DFT results

Within PBEsol, Eu3Mg4Y (space group P4/mmm) is found to have a density of 4.537 g/cm³, an average nearest-neighbor distance ⟨d_NN⟩ of 3.350 Å, a lattice parameter a of 3.888 Å, a unit cell dimension c of 15.55 Å and an average of the 14 shortest interatomic distances from the Eu site of 3.615 Å.

Within GW (G0W0@r²SCAN), Cr2Se2ClI (space group Pmm2) (+2% biaxial strain in the (001) plane) is found to have a theoretical energy band gap of 1.46 eV.

Within r²SCAN, YSc2In2N5 (space group R3m) (+1% uniaxial strain along [0001]) is found to have a lattice parameter a of 3.294 Å, a unit cell dimension c of 40.39 Å, a density of 6.279 g/cm³, an average nearest-neighbor distance ⟨d_NN⟩ of 2.314 Å, a shortest In nearest-neighbour distance of 2.331 Å and a distance from indium to the furthest atom in its first coordination sphere of 2.351 Å.

TaMo2CN2 (space group P3m1) was studied in PBEsol, where its D(E) averaged from about 0.2 eV below to about 0.2 eV above E_F equals 0.337 states/eV per atom.

GeC (space group P63/mmc) (-2.4% uniaxial strain along [0001]) was studied in r²SCAN+rVV10, where its energy difference ΔE with respect to the unstrained lattice equals 1.196 meV atom⁻¹ and its uniaxial stress (tension positive) equals -0.877 GPa.

T-YNbO4 (+2% biaxial strain in the (001) plane, other dimensions held) was studied in mBJ, where its theoretical energy band gap equals 4.57 eV. Measurements on unstrained YNbO4 (C2/c) find a band gap of 4.1 eV (powder, absorption edge and luminescence excitation).

Within CHGNet 0.3.0 (machine-learned potential), Sr2ScFe3O9 (space group P-3m1) is found to have an average volume per atom of 11.7 Å³ per atom.

Within GFN1-xTB (tight binding), InB3P4 (space group P-4m2) (remark: without LO-TO splitting) is found to have a maximum zone-center phonon frequency (no LO-TO splitting) of 707 cm⁻¹.